Task: estimate the DFT (r2SCAN) result for La2Zn3In5 (Ibam, no. 72).
Answer: computed bandgap energy 0.00 eV

Task: estimate the DFT (r2SCAN) result for Sr5Mg18Si13 (P-62m, no. 189).
Answer: computed bandgap energy 0.00 eV

Task: estimate the hybrid DFT (HSE06) result for PbOsBr6 (C2/c, no. 15).
Answer: computed bandgap energy 1.52 eV

Task: estimate the r2SCAN+U result for V4O3F9 (P1).
Answer: computed bandgap energy 1.37 eV

Q: What does hybrid DFT (HSE06) give for orthorhombic BaSi2?
A: The computed bandgap energy is 1.28 eV.
Measurements on it find a band gap of 1.3 eV (orthorhombic, BaSi2 type, 300 K, indirect; one of two listed values).

Q: What does hybrid DFT (HSE06) give for Ba3AlS4Br (Pnma)?
A: The computed bandgap energy is 4.12 eV.

Task: estimate the hybrid DFT (HSE06) result for C30H30N4O8 (P-1, no. 2).
Answer: computed bandgap energy 2.49 eV

Task: estimate the hybrid DFT (HSE06) result for RbK2VO4 (I-42m, no. 121).
Answer: computed bandgap energy 5.44 eV

Task: estimate the hybrid DFT (HSE06) result for BaZnSbH (P3m1, no. 156).
Answer: computed bandgap energy 1.65 eV

Q: What does hybrid DFT (HSE06) give for Rb2YGaCl6 (R-3, no. 148)?
A: The computed bandgap energy is 4.42 eV.

Task: estimate the hybrid DFT (HSE06) result for PbMn2Br6 (C2/m, no. 12).
Answer: computed bandgap energy 3.72 eV

Task: estimate the hybrid DFT (HSE06) result for K2Li2HfSe4 (C2/m, no. 12).
Answer: computed bandgap energy 1.87 eV

Q: What does hybrid DFT (HSE06) give for BaGa2GeS6 (C2/c, no. 15)?
A: The computed bandgap energy is 3.17 eV.
When BaGa2GeS6 (alloy, R3) is measured, the band gap is 3.23 eV.

Task: estimate the hybrid DFT (HSE06) result for K2Rh3S4 (Fmmm, no. 69).
Answer: computed bandgap energy 1.19 eV

Task: estimate the hybrid DFT (HSE06) result for K2PbP2O7 (P-1, no. 2).
Answer: computed bandgap energy 5.73 eV

Q: What does hybrid DFT (HSE06) give for In2S5 (C2/c)?
A: The computed bandgap energy is 1.92 eV.

Q: What does DFT (r2SCAN) give for YbNi2As2 (I4/mmm, no. 139)?
A: The computed bandgap energy is 0.00 eV.

Task: estimate the r2SCAN+U result for Ag3MnF8 (C222).
Answer: computed bandgap energy 0.00 eV

Q: What does hybrid DFT (HSE06) give for LiBa2EuCu4O8 (Amm2, no. 38)?
A: The computed bandgap energy is 0.00 eV.

Task: estimate the hybrid DFT (HSE06) result for ErMnO3 (Pnma, no. 62) (remark: 4f levels left out).
Answer: computed bandgap energy 1.94 eV
In experiments on ErMnO3 (P63cm), the optical gap is 1.35 eV (powder, absorption edge).

Q: What does hybrid DFT (HSE06) give for Sm2O2Te (I4/mmm, no. 139) (remark: 4f levels left out)?
A: The computed bandgap energy is 2.06 eV.

Q: What does hybrid DFT (HSE06) give for CsK2TeCl (Cmcm, no. 63)?
A: The computed bandgap energy is 2.64 eV.

Q: What does hybrid DFT (HSE06) give for CaMnF4 (P4/nbm)?
A: The computed bandgap energy is 6.12 eV.

Task: estimate the GW (G0W0@r2SCAN) result for TeSO4 (Ima2, no. 46).
Answer: computed bandgap energy 5.15 eV

Q: What does hybrid DFT (HSE06) give for SrCuH2F8 (P-1)?
A: The computed bandgap energy is 2.47 eV.

Task: estimate the hybrid DFT (HSE06) result for CaHfIrO6 (P-31c, no. 163).
Answer: computed bandgap energy 2.00 eV

Task: estimate the hybrid DFT (HSE06) result for MnAsS (P21/c).
Answer: computed bandgap energy 0.00 eV

Task: estimate the DFT (r2SCAN) result for CrMn5Ru2 (C2, no. 5).
Answer: computed bandgap energy 0.00 eV

Task: estimate the hybrid DFT (HSE06) result for BaZnGeO4 (P63, no. 173).
Answer: computed bandgap energy 4.81 eV

Q: What does hybrid DFT (HSE06) give for TiFeRhGa (F-43m, no. 216)?
A: The computed bandgap energy is 0.24 eV.

Q: What does hybrid DFT (HSE06) give for KNa3WO5 (C2/m, no. 12)?
A: The computed bandgap energy is 5.37 eV.

Q: What does DFT (r2SCAN) give for Ca2Pd2Cu (C2/c, no. 15)?
A: The computed bandgap energy is 0.00 eV.